DFT results

According to HSE06@PBE, Cs9K3In2As6 [Pm, no. 6] has a calculated band-gap energy of 1.01 eV.
According to HSE06@PBE, a NaYS2(11-20) slab [R-3m, no. 166] (d_slab = 4.0 Å) has a calculated band-gap energy of 4.14 eV. Measurements on NaYS2 (R-3m) find a band gap of 4.01 eV (doped, band edge in photoluminescence excitation).
According to PBE+D3, a rock-salt SiC(001) slab (d_slab = 4.1 Å) has a calculated band-gap energy of 0.00 eV. In the lab, bulk SiC (2H, P63mc) shows a band gap of 3.2 eV.
At the HSE06@PBE level, a rock-salt ZnO(001) slab [Fm-3m, no. 225] (d_slab = 14.9 Å) shows a calculated band-gap energy of 2.57 eV. Measurements on bulk ZnO (wurtzite, P63mc) find a band gap of 3.37 eV.